First-principles data

When YRhP (I41md) is calculated with PBEsol, the density of states within about 0.2 eV of the Fermi energy is 0.488 states/eV per atom.
We ran r2SCAN+SOC on tetragonal PtPdLiGa (P4mm) and found that its density of states within about 0.2 eV of the Fermi energy is 0.269 states/eV per atom and its average vF is 6.988 10⁵ m/s.
When tetragonal Y2AsP (P4/mmm) is calculated with r²SCAN, the density of states within about 0.2 eV of the Fermi energy is 0.064 states/eV per atom.
We ran PBEsol on triclinic Ag5Al4 (P-1) (+1.5% strain along [001], no Poisson relaxation) and found that its density of states within about 0.2 eV of the Fermi energy is 0.220 states/eV per atom, its energy difference ΔE with respect to the unstrained lattice is 1.993 meV atom⁻¹ and its applied uniaxial stress (σ > 0 for tension) is 2.681 GPa.
We ran PBEsol on rhombohedral Ru3CuGa4 (R-3m) (P = 12 GPa) and found that its density of states within about 0.2 eV of the Fermi energy is 0.247 states/eV per atom.
When hexagonal TaC (P-62m) is calculated with rev-vdW-DF2, the density of states within about 0.2 eV of the Fermi energy is 0.642 states/eV per atom.
We ran HSE06 on GdPdAl (P-62m) and found that its density of states within about 0.2 eV of the Fermi energy is 0.553 states/eV per atom, its spin polarization near EF is 5.61 %, its C11 is 117.7 GPa, its C12 is 54.45 GPa, its C13 is 105.5 GPa and its C33 is 86.94 GPa.
We ran mBEEF on rhombohedral MoZnO2 (R-3m) and found that its density of states within about 0.2 eV of the Fermi energy is 0.431 states/eV per atom and its average vF is 5.727 10⁵ m/s.
We ran r2SCAN+SOC on monoclinic Ag5Cu3 (P2/m) (-0.8% (001) biaxial strain) and found that its density of states within about 0.2 eV of the Fermi energy is 0.289 states/eV per atom.
We ran WC on L12 Ni3Sn (Pm-3m) (+1% (001) biaxial strain) (remark: doubtful: the average over energy may be far from the value at the Fermi level itself, and can even change the other way) and found that its density of states within about 0.2 eV of the Fermi energy is 0.695 states/eV per atom.
When rhombohedral Nb5CN4 (R-3m) is calculated with LDA (remark: doubtful), the density of states within about 0.2 eV of the Fermi energy is 0.477 states/eV per atom.
We ran PBEsol on orthorhombic UCo2Ni2Sn (Imm2) (+1.2% (100) biaxial strain) (remark: doubtful: the average over energy may be far from the value at the Fermi level itself, and can even change the other way) and found that its density of states within about 0.2 eV of the Fermi energy is 1.209 states/eV per atom.
When tetragonal W7Ni (I4/mmm) (in the Ta7Ni lattice) is calculated with r²SCAN (remark: doubtful: the average over energy may be far from the value at the Fermi level itself, and can even change the other way), the density of states within about 0.2 eV of the Fermi energy is 0.783 states/eV per atom.
When orthorhombic CaZn (Cmcm) is calculated with BEEF-vdW, the density of states within about 0.2 eV of the Fermi energy is 0.837 states/eV per atom.
We ran PBEsol on WGe2 (I4/mmm) and found that its density of states within about 0.2 eV of the Fermi energy is 0.285 states/eV per atom and its average vF is 4.626 10⁵ m/s.
We ran rev-vdW-DF2 on MoPtTe4 (P-6m2) and found that its density of states within about 0.2 eV of the Fermi energy is 0.422 states/eV per atom.
When cubic Mn3Sn (Fm-3m) (-4.5% strain along [001], no Poisson relaxation) is calculated with rVV10 (remark: not the ground state; doubtful), the density of states within about 0.2 eV of the Fermi energy is 0.715 states/eV per atom, the average vF is 1.834 10⁵ m/s, the spin polarization near EF is 93.45 %, the maximum spin magnetic moment on a single atom is 2.836 Bohr magnetons, the E_MCA (positive: easy axis, negative: easy plane) is -0.025 meV atom⁻¹ and the volumetric magnetocrystalline anisotropy Kmc (positive for easy axis, negative for easy plane) is -0.308 MJ/m³. In experiments on unstrained Mn3Sn (P63/mmc), the ordered moment is 2.54 μB (single crystal, for Mn, single-crystal neutron diffraction at 300 K).
When orthorhombic TiTaIrRu5 (Pmm2) (in the TiTaIrCo5 lattice) is calculated with r²SCAN, the density of states within about 0.2 eV of the Fermi energy is 0.873 states/eV per atom, the G_VRH is 231.0 GPa, the Young's modulus (Voigt–Reuss–Hill average) is 614.5 GPa, the Voigt-Reuss-Hill Poisson ratio ν_VRH is 0.330, the longitudinal wave velocity of the polycrystalline aggregate is 7.529 km/s and the polycrystalline transverse sound velocity is 3.793 km/s.
When trigonal Ir3AgCu2 (P3m1) (+1% biaxial strain in (10-10), no Poisson relaxation) is calculated with r2SCAN-L, the density of states within about 0.2 eV of the Fermi energy is 0.855 states/eV per atom.
We ran PBEsol on hexagonal NiAl3 (P6_3/mmc) (in the IrAl3 lattice) and found that its density of states within about 0.2 eV of the Fermi energy is 0.545 states/eV per atom.
When VWMoMn (P42/mmc) (+1% uniaxial strain along [001], other dimensions held) is calculated with r²SCAN, the density of states within about 0.2 eV of the Fermi energy is 0.375 states/eV per atom, the energy difference ΔE with respect to the unstrained lattice is 1.995 meV atom⁻¹ and the applied uniaxial stress (σ > 0 for tension) is 4.856 GPa.
When Zr4InSiC2 (P-6m2) is calculated with MS2, the density of states within about 0.2 eV of the Fermi energy is 0.362 states/eV per atom.
We ran WC on tetragonal Lu2BiO2 (I4/mmm) and found that its density of states within about 0.2 eV of the Fermi energy is 0.114 states/eV per atom.
We ran PBEsol on Mn2GeIn (P4/mmm) and found that its density of states within about 0.2 eV of the Fermi energy is 0.601 states/eV per atom, its average vF is 3.187 10⁵ m/s, its spin polarization near EF is -16.54 %, its G_VRH is 63.96 GPa, its Young's modulus (Voigt–Reuss–Hill average) is 165.5 GPa and its C11 is 236.8 GPa.
We ran r²SCAN on trigonal Cd2Au2AsSb (P3m1) and found that its density of states within about 0.2 eV of the Fermi energy is 0.286 states/eV per atom.
We ran r²SCAN on tetragonal URhGa5 (P4/mmm) (uniaxial strain ε = +1.6% along [100]) and found that its density of states within about 0.2 eV of the Fermi energy is 0.475 states/eV per atom, its energy difference ΔE with respect to the unstrained lattice is 2.709 meV atom⁻¹ and its applied uniaxial stress (σ > 0 for tension) is 3.058 GPa.
We ran WC on hexagonal Hf2S (P6_3/mmc) (uniaxial strain ε = -0.8% along [1-100]) (remark: doubtful) and found that its density of states within about 0.2 eV of the Fermi energy is 0.509 states/eV per atom.
We ran LDA on hexagonal Ti6GaSi (P-6m2) and found that its density of states within about 0.2 eV of the Fermi energy is 0.738 states/eV per atom.
When tetragonal WNi5Al4 (P4/mmm) (+1.5% (001) biaxial strain) is calculated with r²SCAN, the density of states within about 0.2 eV of the Fermi energy is 0.586 states/eV per atom, the energy difference ΔE with respect to the unstrained lattice is 4.015 meV atom⁻¹ and the half-trace of the in-plane stress tensor (compression negative) is 3.447 GPa.
We ran r²SCAN on tetragonal La2Cu3AlSn4 (P-4m2) and found that its density of states within about 0.2 eV of the Fermi energy is 0.199 states/eV per atom.
When tetragonal Fe7Si (I4/mmm) is calculated with r²SCAN, the density of states within about 0.2 eV of the Fermi energy is 0.634 states/eV per atom, the spin polarization near EF is -43.38 % and the maximum spin magnetic moment on a single atom is 2.629 Bohr magnetons.
We ran LDA on tetragonal Ba2AuAg3Ge4 (P-4m2) (P = 1.5 GPa) and found that its density of states within about 0.2 eV of the Fermi energy is 0.473 states/eV per atom.